Calculated properties

| Formula | Space group | Case | Theory | Calculated energy gap [eV] | experiment |
|---|---|---|---|---|---|
| monoclinic Ga₃In₄BN₈ | Pm | - | PBEsol | 0.32 | - |
| tetragonal WAu₂S₄ | P-42m | +3% uniaxial strain along [110] | GW (G₀W₀@PBEsol) | 1.26 | - |
| hexagonal BiTeCl | P6₃mc | - | LDA | 1.07 | band gap = 0.77 eV (an absorption edge that doping may raise slightly, at 5 K, by infrared transmission, on thin flakes) |
| L12 Pt3Sn | Pm-3m | at 5 GPa | MS2 | 0.00 | - |
| orthorhombic RuNiCoSi₆ | Imm2 | - | revPBE | 0.00 | - |
| TiZrSe₄ | - | two-dimensional crystal, +2% biaxial strain in its plane | PBEsol | 0.00 | - |
| hcp Cu | - | +2.4% biaxial strain in the (11-20) plane, other dimensions held | WC | 0.00 | unstrained Cu (phase not stated): band gap = 0 eV (a metal, no gap) |
| rhombohedral Al₂PAs | R3m | at 4 GPa | GW (G₀W₀@PBE) | 2.01 | - |
| Al4SbP3 | P-43m | +2% uniaxial strain along [001], other dimensions held | HSE06@PBE | 1.22 | - |
| hexagonal PtSrSb | P-6m2 | +1.5% biaxial strain in the (0001) plane, other dimensions held | PBEsol | 0.00 | - |
| orthorhombic NiPtFe₂ | Cmmm | -2% biaxial strain in the (010) plane | PBE | 0.00 | - |
| trigonal SiC₂ | P-3m1 | +0.5% biaxial strain in the (0001) plane | PBEsol0 | 1.64 | - |
| rhombohedral RbO₃Cl | R3m | - | PBEsol | 5.10 | - |
| orthorhombic Hf₂BiKO₆ | Pmm2 | - | HSE06 | 4.49 | - |
| tetragonal InBSb₂ | P-4m2 | +3% biaxial strain in the (100) plane, other dimensions held | PBE+D4 | 0.00 | - |
| rock-salt LiCl | Fm-3m | +2.4% biaxial strain in the (110) plane | HSE06@PBE | 7.54 | unstrained LiCl (NaCl structure, Fm-3m): band gap = 9.5 eV (approximate value) |